Calculated properties

Calculations on Si3C2Ge (Cm) (+0.75% biaxial strain in the (001) plane) with r2SCAN yield a lattice constant a of 12.19 Å, a lattice constant b of 3.318 Å, a lattice constant c of 8.254 Å, a density of 3.748 g/cm³, a mean distance to the nearest neighbour of 1.981 Å and a shortest distance from Si to its first shell of neighbours of 1.876 Å.
As measured, MgZn2O3 (alloy, P63mc) has a band gap of 3.99 eV (film, optical transmission). With GW (G₀W₀@PBE), we obtain for MgZn2O3 (P3m1) a computed band gap of 2.60 eV.
With PBE, we obtain for Mn2FeNi9 (P4/mmm) a lattice constant a of 3.561 Å, a lattice constant c of 10.68 Å, a density of 8.507 g/cm³ and a mean distance to the nearest neighbour of 2.506 Å.
With LDA, we obtain for AlGaO3 (R3c) a lattice constant a of 4.851 Å, a lattice constant c of 13.09 Å, a density of 5.405 g/cm³, a mean distance to the nearest neighbour of 1.871 Å, a shortest distance from Ga to its first shell of neighbours of 1.902 Å and a longest distance from Ga to its first shell of neighbours of 2.072 Å.
With PBEsol, we obtain for PdAu2In3 (Cmmm) an energy of formation of -0.21 eV/atom.
Calculations on WMoN2 (P-3m1) with SCAN (remark: doubtful: it includes the strain energy of another functional's geometry) yield an energy relative to the P3m1 order with 12% unlike pairs of 0.489 meV/atom.
Calculations on CuF (P6_3mc) with r2SCAN yield an energy relative to the I4/mmm structure of -66.17 meV/atom.
With GLLB-SC, we obtain for RbAu3Se2 (P-3m1) (-0.75% uniaxial strain along [0001]) a computed band gap of 3.59 eV.
With PBEsol, we obtain for rock-salt SnSe (Fm-3m) (+0.8% biaxial strain in the (001) plane) an energy relative to the unstrained cell of 1.342 meV/atom and a mean in-plane stress, positive in tension of 1.194 GPa.
With PET-MAD-S 1.6 (machine-learned potential), we obtain for In2B (Pnnm) a volume of 19.4 Å³/atom.
Calculations on Cu4Br3Cl (Pm-3m) with r2SCAN yield a hole mass (harmonic mean over directions) of 0.675 m_e.
Calculations on Nb2CN (Pmmm) with SCAN yield a density of states within about 0.4 eV of the Fermi level of 0.409 states/eV per atom.
Calculations on GaAl2As3 (P3m1) (-1.6% uniaxial strain along [1-100]) with PBEsol (remark: without LO-TO splitting) yield a top optical phonon of 371 cm-1.
With SevenNet-0 (machine-learned potential), we obtain for AuSn2Sb2 (Aea2) (+2% biaxial strain in the (001) plane, other dimensions held) an energy relative to the unstrained cell of 5.722 meV/atom and a mean in-plane stress, positive in tension of 1.489 GPa.
Measurements on unstrained SbSeI (Pnma) find a band gap of 1.7 eV (powder, diffuse reflectance). Calculations on SbSeI (Pnma) (+0.5% uniaxial strain along [100]) with PBE+D3(BJ) yield a computed band gap of 1.31 eV.
Calculations on FeSe (Fm-3m) (at 3 GPa) with PBEsol yield a density of states within about 0.2 eV of the Fermi level of 1.723 states/eV per atom, a mean Fermi velocity of 2.681 10⁵ m/s, a spin polarisation near the Fermi level of -71.52 % and a largest spin moment on one atom of 2.606 μB.
In experiments on La2MnCoO6 (P21/c), the saturation moment per atom is 0.568 μB (powder, 5 K, vibrating-sample magnetometry at 5 T). Calculations on La2MnCoO6 (R-3) with PBE yield a net moment of 0.60 μB/atom.
With PBEsol, we obtain for a freestanding sheet of NbCoTe2 (+1% biaxial strain in its plane) a mean distance to the nearest neighbour of 2.528 Å, a height between the outermost atoms of 4.635 Å, a shortest distance from Co to its first shell of neighbours of 2.458 Å and a longest distance from Co to its first shell of neighbours of 2.876 Å.
With SCAN, we obtain for Al2PAs (R3m) a mean electron mass of 0.33 m_e.
With PBE, we obtain for GeSi2N4 (Imma) a computed band gap of 1.91 eV.
Calculations on PtSeTe (P3m1) (-1% uniaxial strain along [1-100]) with r2SCAN+D3(BJ) yield a lattice constant a of 3.877 Å, a lattice constant c of 5.125 Å, a density of 9.929 g/cm³, a mean distance to the nearest neighbour of 2.594 Å, a shortest distance from Se to its first shell of neighbours of 2.573 Å and a longest distance from Se to its first shell of neighbours of 2.583 Å.
With PBEsol, we obtain for Ni4CuIn5 (P4/m) an energy of formation of -0.10 eV/atom.
Calculations on full-Heusler Ru2TiSn (on the lattice of Ru2FeSn) with LDA yield a density of states within about 0.2 eV of the Fermi level of 0.093 states/eV per atom.
In the lab, unstrained BN (h-BN, P63/mmc) shows a band gap of 5.9 eV (approximate). Calculations on BN (Fmm2) (-3% uniaxial strain along [010]) with PBE0 yield a computed band gap of 5.27 eV.
Calculations on Ca2H3NO6 (P-62m) with PBEsol yield a volume of 9.5 Å³/atom.
With Stillinger-Weber (force field), we obtain for zinc blende ZnS (F-43m) (+2% biaxial strain in the (001) plane, other dimensions held) an energy relative to the unstrained cell of 7.500 meV/atom and a mean in-plane stress, positive in tension of 2.910 GPa.
Calculations on PbSn (R-3m) (started as R3m) with r2SCAN+rVV10 yield an energy of formation of 0.14 eV/atom.
Calculations on MnFe2Co2 (Fmmm) (+1.5% biaxial strain in the (001) plane) with PBEsol yield a longest distance from Fe to its first shell of neighbours of 2.456 Å and a strain normal to the (001) plane of -1.079 %.
Calculations on ZnCdHgSe3 (P3m1) with r2SCAN yield a density of 6.320 g/cm³, a mean distance to the nearest neighbour of 2.558 Å, a lattice constant a of 4.224 Å, a lattice constant c of 10.46 Å and a mean distance from the Zn site to its 4 nearest neighbours of 2.515 Å.
With PBEsol, we obtain for Li2Cr3SeO8 (R-3m) (on the lattice of Li2Cr3TeO8) a net moment of 0.57 μB/atom.
Calculations on TaTiCo6 (P4/mmm) with PET-OMat-S (machine-learned potential) yield an elastic constant C44 of 158.2 GPa, a Poisson's ratio (Hill average) of 0.284, a longitudinal speed of sound in a polycrystal of 5.827 km/s, a transverse speed of sound in a polycrystal of 3.201 km/s and an elastic Debye temperature of 467.7 K.
With PBE, we obtain for Zr2Nb3N5 (I4/mmm) a density of states within about 0.2 eV of the Fermi level of 0.410 states/eV per atom.